Computed values

Formula & Space group & System & experiment & Method & Remark & Result \\
\hline
Al6PSb5 & P3m1 & - & - & DFT-PBEsol & - & shear modulus (VRH average) 29.62 GPa; modulus of elasticity (Hill average) 75.74 GPa; elastic stiffness c11 99.63 GPa; elastic stiffness c12 38.81 GPa; elastic stiffness c13 29.35 GPa; elastic stiffness c33 118.8 GPa \\
AgV3 & Cmmm & - & - & DFT (r2SCAN) & - & B_0 167 GPa \\
O4Pb3Zn & Pmm2 & with the lattice vectors of ZnSn3O4 & - & r2SCAN+rVV10 & - & lowest optical phonon frequency at Γ (imaginary shown as negative) 58.17 cm^-1 \\
B2 NiMn & Pm-3m & +4.5% uniaxial strain along [001] & unstrained NiMn (L1_0, P4/mmm): band gap 0 eV (a metal, no gap) & hybrid DFT (HSE06) & - & calculated energy gap 0.00 eV \\
orthorhombic OsB2 & Pmmn & -1% biaxial strain in the (001) plane & unstrained OsB2 (orthorhombic, Pmmn): band gap 0 eV (metallic, no gap) & hybrid DFT (HSE06) & - & calculated energy gap 0.00 eV \\
AgCoP & F-43m & with the lattice vectors of RhCoP & - & r2SCAN+rVV10 & - & net magnetic moment μ 0.41 μB per atom \\
CdPbSSe & P3m1 & - & - & AK13 & - & electron effective mass 1.17 m₀ \\
AgAlHg2S4 & I-42m & - & - & SCAN & doubtful: it includes the strain energy of another functional's geometry & enthalpy of formation -0.54 eV per atom \\
Zn2STe & P3m1 & +3% uniaxial strain along [0001] & unstrained ZnS0.5Te0.5 (alloy): band gap 2.36 eV & hybrid DFT (HSE06) & - & calculated energy gap 1.08 eV \\
BiI2O2Y & P4mm & +1% (001) biaxial strain & - & r2SCAN+D3(BJ) & - & a 3.994 Å; length of lattice vector c 9.173 Å; crystallographic density D_x 6.625 g/cc; ⟨d_NN⟩ 2.647 Å; distance from oxygen to the closest atom in its first coordination shell 2.262 Å; distance from oxygen to the furthest atom in its first coordination sphere 2.335 Å \\
AgAuInY & F-43m & - & - & PET-OMAD-S (machine-learned potential) & - & enthalpy of formation -0.58 eV per atom \\
C3Ge5 & Cm & +1% (001) biaxial strain & - & DFT (r2SCAN) & - & distance from carbon to the furthest atom in its first coordination sphere 1.578 Å; (001) out-of-plane strain -0.667 % \\
AsCa2ClMg2S2 & Imm2 & - & - & DFT (LDA) & - & mean atomic volume 21.0 A^3/atom \\
Ga3InP3Sb & R3m & +0.5% (0001) biaxial strain & - & DFT (r2SCAN) & - & a 4.076 Å; length of lattice vector c 39.81 Å; crystallographic density D_x 4.685 g/cc; ⟨d_NN⟩ 2.428 Å; distance from antimony to the closest atom in its first coordination shell 2.562 Å; distance from antimony to the furthest atom in its first coordination sphere 2.644 Å \\
At6GaIn & C2 & - & - & rVV10 & - & mean atomic volume 41.5 A^3/atom \\
La2NiP2 & I4/mmm & +3% biaxial strain in the (100) plane & - & DFT (LDA) & - & mean atomic volume 24.3 A^3/atom \\